Simulation summary

When C6Cl6 (space group P21/c) is calculated with HSE06+D3, the volume is 20 Å³ per atom.

When CdLi2Si (space group #216) is calculated with PET-OMAD-S (machine-learned potential), the volume is 16 Å³ per atom.

When C12H6Se6 (space group #15) (8 GPa) is calculated with r2SCAN+D3(BJ), the volume is 11 Å³ per atom. When C12H6Se6 (C2/c) at ambient pressure is measured, the volume is 16.01 Å³/atom (295 K, diffraction).

We ran PET-OMAD-S (machine-learned potential) on NiZrGe (space group #129) (10 GPa) and found that its volume is 15 Å³ per atom.

When InAlAs2 (space group P3m1) is calculated with PET-OMAD-S (machine-learned potential), the volume is 25 Å³ per atom.

When NiPtGe2 (space group #6) ((100)-plane biaxial strain: -2.4%) is calculated with DFT (PBEsol), the volume is 14 Å³ per atom.

We ran DFT (PBEsol) on HfSi2O6 (space group #21) and found that its volume is 17 Å³ per atom.

When Bi7Al5Ga2 (space group #160) is calculated with DFT (PBEsol), the volume is 32 Å³ per atom.

When beta-oxygen (O) is calculated with DFT-LDA (remark: doubtful: the pseudopotential, basis or grid may have caused an error), the volume is 15 Å³ per atom.

We ran DFT-LDA on Ta6GaSi (space group P-6m2) and found that its volume is 16 Å³ per atom.

When C8H18N4O6 (space group #14) (2 GPa) is calculated with r2SCAN+rVV10, the volume is 7 Å³ per atom. Experimentally, C8H18N4O6 (P21/c) at ambient pressure has a volume of 8.67 Å³/atom (100 K, diffraction).

When Cu9Pd2Pt (space group #123) is calculated with EAM (force field), the volume is 12 Å³ per atom.

When Al4PtRu2 (space group #166) is calculated with optB86b-vdW, the volume is 15 Å³ per atom.

We ran MACE-MPA-0 (machine-learned potential) on BiZrSr2O6 (space group #14) ([010] axis strained uniaxially by -0.75%) and found that its volume is 15 Å³ per atom.

We ran r2SCAN+D3(BJ) on ZrSn2S6 (space group P-31c) and found that its volume is 23 Å³ per atom.

When TiO3 (space group #63) is calculated with rev-vdW-DF2, the volume is 10 Å³ per atom.